First-principles data

## A15 Ta₃Ge
DFT-r2SCAN results
density: 14.99 g/cm³
energy above competing phases: 134 meV/atom
cohesive energy: 7.13 eV/atom
states at Fermi level: 1.21 per eV per atom
experimental value: Ta3Ge (Fe3P type, I-4): density 14.83 g/cm³ (X-ray density, X-ray powder diffraction)

## Sr₄TiTa₃O₁₂ (P4/mmm, no. 123), (102)-oriented surface
DFT-r2SCAN results
surface energy: 1.3 J/m²

## TiV₂C₃ (P3̄m1, no. 164)
linear response in PBEsol results
electron-phonon coupling λ: 0.69

## Cs₂AgNbSe₄ (Fddd, no. 70)
r2SCAN+rVV10 results
shear modulus: 7 GPa
Young's modulus: 18 GPa

## ordered W₀.₅Mo₀.₅I₂ (Cmc2₁, no. 36)
DFT-r2SCAN results
density: 5.72 g/cm³
energy above competing phases: -5 meV/atom
cohesive energy: 3.48 eV/atom

## HfMo2O8 (C2/m)
vdW-DF3-opt2 results
density: 5.11 g/cm³
energy above competing phases: 17 meV/atom

## RuInGa₂ (P2₁/c, no. 14), temperature: 300, bands: hse06, carriers: holes, doping: 19
strained cells' stresses (r2SCAN+rVV10) results
longitudinal modulus, as AMSET was given it: 203 GPa

## Ho₄NiGa₁₂ (Im3̄m, no. 229)
anisotropic Eliashberg theory in r2SCAN results
superconducting temperature by anisotropic Eliashberg theory in r2SCAN: 0.0 K

## Hg₂ZnTe₂Se (Imm2, no. 44)
HSE06 with spin-orbit coupling results
spin splitting at the conduction edge in HSE06: 5 meV
linear coefficient of the conduction edge's spin splitting in HSE06: 1.06 eV Å
share of Rashba's pattern in the conduction edge's spins in HSE06: 22 %
share of the conduction edge's spins on one axis in HSE06: 92 %
overall share of the conduction edge's spins on one axis in HSE06: 91 %
valley splitting of the valence edge in HSE06: 0.000 meV

## Bi2HfO4F2 (I4/mmm)
DFT-HSE06 results
energy of formation: -2.4 eV per atom

## HgBe4I10 (P1)
DFT-r2SCAN results
net moment: 0.0 μB per atom

## GaIrSe3 (Pnma)
r2SCAN+rVV10 results
calculated least direct gap: 1.58 eV

## Zn₂BiSb₃ (P2₁/c, no. 14)
Boltzmann equation in r2SCAN results
share of the lattice thermal conductivity that is tunnelling between modes at 300 K by the Boltzmann equation in r2SCAN: 1.59 %
ratio of the best direction's lattice thermal conductivity to the worst's at 300 K by the Boltzmann equation in r2SCAN: 1.51
lattice thermal conductivity in its worst direction at 300 K by the Boltzmann equation in r2SCAN: 4.20 W/(m K)
mean width of the phonons, as a share of their frequency, at 300 K by the Boltzmann equation in r2SCAN: 1.13 %
mean lattice thermal conductivity at 300 K by the Boltzmann equation in r2SCAN: 4.92 W/(m K)

## Hf₄Zr₂Mo₂ON (I4/mmm, no. 139)
DFT-r2SCAN results
energy of formation: -1.0 eV per atom

## Rb₂WO₃(TeO₃) (P2₁3, no. 198), (110)-oriented surface
DFT-r2SCAN results
remark: perhaps lowered by a distortion
surface energy: 0.4 J/m²

## CaCO₃ (C2, no. 5)
DFT-r2SCAN results
bulk modulus: 71 GPa
experimental value: CaCO3 (calcite, R-3c): bulk modulus 71 GPa

## CaLu3AlSiO9 (P21/c)
DFT-r2SCAN results
net moment: 0.0 μB per atom

## CaCoTi2O6 (R3)
r2SCAN+U results
density: 4.42 g/cm³
energy above competing phases: 50 meV/atom

## Sc2HfB4N (R-3m), spin-orbit: if heavy
the Boltzmann equation for a metal (on r2SCAN's electron-phonon coupling, with PBEsol's spin-orbit correction) results
phonon-limited resistivity at 300 K in r2SCAN, with any correction for spin-orbit coupling: 14.94 μΩ cm
phonon-limited resistivity at 300 K along the best direction: 13.23 μΩ cm
ratio of the highest to the lowest resistivity by direction: 1.52
mean free path of electrons at 300 K in r2SCAN, with any correction for spin-orbit coupling: 13.2 nm
Drude lifetime of the electrons at 300 K in r2SCAN, with any correction for spin-orbit coupling: 20.8 fs
resistivity at 300 K of a square wire 8 nm wide in r2SCAN, with any correction for spin-orbit coupling: 31.3 μΩ cm

## hexagonal Ga₂S₃
DFT-r2SCAN results
net moment: 0.0 μB per atom

## Sb₂As₄Te₃ (P3̄m1, no. 164)
r2SCAN+D4 results
remark: only rough, in a semimetal
ratio of the second-greatest to the greatest of the three principal plasma energies: 1

## Ca₂Tc₆Zn₇ (P31m, no. 157), spin-orbit: if heavy
DFT-r2SCAN results
logarithmic mean energy of the phonons that couple in r2SCAN, with any correction for spin-orbit coupling: 16.1 meV
London penetration depth without defects in r2SCAN, with any correction for spin-orbit coupling: 66 nm
coherence length without defects in r2SCAN, with any correction for spin-orbit coupling: 1107 nm
product of λ and the phonons' mean square energy in r2SCAN, with any correction for spin-orbit coupling: 154 meV²

## KMo₂O₄ (P1̄, no. 2)
DFT-HSE06 results
calculated least direct gap: 0.84 eV
density: 5.20 g/cm³
energy above competing phases: -11 meV/atom

## BaWO₃F₂ (P2₁/c, no. 14)
DFT-r2SCAN results
shear modulus: 25 GPa
Young's modulus: 63 GPa

## InS (Pbca, no. 61)
r2SCAN+rVV10 results
volume: 24 Å³ per atom
experimental value: InS (Pnnm): volume 23.29 Å³/atom (diffraction)

## LiScSi (Pnma, no. 62)
DFT-r2SCAN results
volume: 17 Å³ per atom

## La6Ni6P16S (I-43m)
DFT-r2SCAN results
volume: 18 Å³ per atom

## Ba6HfO8 (Fm-3m), temperature: 300
Boltzmann equation in PET-MAD, on a structure that the potential relaxed and DFT didn't results
mean lattice thermal conductivity at 300 K by the Boltzmann equation in a learned potential: 1.63 W/(m K)
lattice thermal conductivity in its best direction at 300 K by the Boltzmann equation in a learned potential: 1.63 W/(m K)
lattice thermal conductivity in its worst direction at 300 K by the Boltzmann equation in a learned potential: 1.63 W/(m K)
ratio of the best direction's lattice thermal conductivity to the worst's at 300 K by the Boltzmann equation in a learned potential: 1.00
mean lattice thermal conductivity with one isotope of each element at 300 K by the Boltzmann equation in a learned potential: 1.64 W/(m K)
mean width of the phonons, as a share of their frequency, at 300 K by the Boltzmann equation in a learned potential: 6.88 %

## Ba₂ZrO₃(TeO₃) (Cm, no. 8)
r2SCAN with independent particles and HSE06's gap, at 589 nm results
birefringence at 589 nm, if that lies below the direct gap: 0.093
refractive index at 589 nm, if that lies below the direct gap: 2.21

## InAs₂Se₆ (C2/c, no. 15), (001)-oriented surface
r2SCAN+rVV10 results
work function: 5.5 eV

## Li₂CrO₃ (Fddd, no. 70)
derived from harmonic phonons (r2SCAN+U, with PBEsol+U's Born charges) results
harmonic heat capacity per volume at 298 K by r2SCAN+U: 3.62 MJ/(m³·K)

## Sc4N3 (R-3m)
DFT-r2SCAN results
energy of formation: -1.9 eV per atom